Computed values

According to r²SCAN+U, CsVMoF6 (space group No. 74) has a cell volume per atom of 17.3 Å³/atom.
According to r²SCAN, MgHfRhPt (space group No. 216) has a cell volume per atom of 16.4 Å³/atom.
At the r²SCAN level, CaPb2PtO6 (space group Cmmm) shows a cell volume per atom of 14.1 Å³/atom.
In experiments on Ti3Pt5 (Ibam), the volume is 15.21 Å³/atom (diffraction). At the r²SCAN level, Ti3Pt5 (space group No. 72) shows a cell volume per atom of 15.4 Å³/atom.
According to r²SCAN, Li7Ba2CuN4 (space group No. 44) has a cell volume per atom of 14.6 Å³/atom.
According to r²SCAN, MnSn2 (space group I4/mcm) has a cell volume per atom of 21.7 Å³/atom.
At the r²SCAN+rVV10 level, cubic perovskite CsCaCl3 (space group No. 221) shows a cell volume per atom of 30.9 Å³/atom.
According to r²SCAN+U, MgTi3V5O16 (space group P1) has a cell volume per atom of 10.9 Å³/atom.